DFT results

r²SCAN+rVV10 run on Nb2SiN (Amm2) finished: theoretical band gap = 0.00 eV
RPBE run on 2H-WTe2, 2D form, layer count 1 finished: theoretical band gap = 1.03 eV; vs experiment: WTe2 (1T' monolayer, Pmn21): band gap = 0.06 eV (monolayer, film, ARPES)
DFT-LDA run on PbSnBr4 (C2/m) finished: theoretical band gap = 1.92 eV
HSE06@PBE run on ordered InSe0.75S0.25 (Cm), 2D form, layer count 1 finished: theoretical band gap = 2.39 eV
HSE run on ordered Sn0.25Ge0.25Si0.5O2 (Pm) finished: theoretical band gap = 4.20 eV
GGA-PBE run on (11-20) ordered Mg0.25Hg0.25Zn0.5O surface (P3m1), slab thickness = 8.4 Å finished: theoretical band gap = 0.77 eV
GGA-PBE run on (010) D011 NiAl3 surface, slab thickness = 11.1 Å finished: theoretical band gap = 0.00 eV; vs experiment: bulk NiAl3 (Pnma): band gap = 0 eV (metallic, no gap)
r²SCAN+D3(BJ) run on (010) Ag3SnP7 surface (P2_1/m), slab thickness = 11.0 Å finished: theoretical band gap = 0.24 eV
r²SCAN run on WS2 (P6_3/mmc) finished: theoretical band gap = 1.00 eV; vs experiment: band gap = 1.4 eV (bulk, indirect)
PBE0@PBE run on lonsdaleite (C) (P63/mmc), (10-11) surface, 6.8 Å film, hydrogen-capped finished: theoretical band gap = 4.06 eV; vs experiment: bulk C (diamond, Fd-3m): band gap = 5.6 eV
DFT-LDA run on (001) monoclinic ZrO2 surface, slab thickness = 5.2 Å finished: theoretical band gap = 3.86 eV; vs experiment: bulk ZrO2 (P21/c): band gap = 5.5 eV
r²SCAN run on ordered LiZnAs0.5P0.5 (P-4m2) finished: theoretical band gap = 1.30 eV
HSE06@PBE run on (001) theta-Al2O3 surface, slab thickness = 5.5 Å finished: theoretical band gap = 4.74 eV; vs experiment: bulk Al2O3 (θ, C2/m): band gap = 7.4 eV
HSE06@PBE run on (100) ZrGeO4 surface (I-4m2), slab thickness = 5.8 Å finished: theoretical band gap = 4.14 eV
GGA-PBE run on Al2AsSb (Cm) finished: theoretical band gap = 0.48 eV
HSE06@PBE run on ordered Sn0.5Ge1.5HfN4 (Pm) finished: theoretical band gap = 2.23 eV